compound	symmetry	system	theory	remark	result	lab value
Sr2Mg3O5	Immm	-	SevenNet-l3i5+D3(BJ) (machine-learned potential)	-	lowest optical-branch frequency at the BZ center (negative for an imaginary mode) -28.73 cm⁻¹	-
ScPtZn2	Fm-3m	-	DFT (PBEsol)	-	formation energy per atom -0.7 eV/atom	-
B2 PdAl	Pm3̄m	+2.4% biaxial strain parallel to (001)	EAM (force field)	-	lowest optical-branch frequency at the BZ center (negative for an imaginary mode) 205.1 cm⁻¹	-
LiAgAl₂Se₃Te	P1	-	DFT (PBEsol)	-	conduction-band effective mass 0.19 m0	-
HP1-SiS₂	-	8 GPa	DFT-LDA	-	mean atomic volume 17 Å3/atom	SiS2 (I-42d) at ambient pressure: volume = 21.34 Å³/atom (diffraction)
ordered Cd₀.₅Mg₀.₅S₀.₅Te₀.₅	Pmm2	-0.75% biaxial strain parallel to (100)	r2SCAN meta-GGA	-	lowest optical-branch frequency at the BZ center (negative for an imaginary mode) 54.38 cm⁻¹; average high-frequency dielectric constant 5.430; n∞ (orientational average) 2.330	-
Ba₂AuCuP₂	P6̄m2	-	DFT (PBEsol)	without LO-TO splitting	highest Γ-point phonon frequency 249 cm⁻¹	-
Bi₃AsSe₆	R3m	+1% biaxial strain parallel to (0001)	rVV10	-	energy relative to the unstrained structure 1.417 meV/atom; ⟨σ∥⟩ (tension positive) 0.792 GPa	-
K2NiF4-type Ca₂SiO₄	-	-	LAK	-	formation energy per atom -3.2 eV/atom	Ca2SiO4 (phase not stated): formation enthalpy = -538.5 kcal/mol, or -3.336 eV/atom (298 K)
AgSn3	R-3m	-	DFT (PBEsol)	without LO-TO splitting	highest Γ-point phonon frequency 140 cm⁻¹	-
Lu2TaNbSe8	C2	-	PET-OMAD-S (machine-learned potential)	-	mean atomic volume 23 Å3/atom	-
Pb₃Si₅	R3m	-	MACE-MPA-0 (machine-learned potential)	without LO-TO splitting	highest Γ-point phonon frequency 410 cm⁻¹	-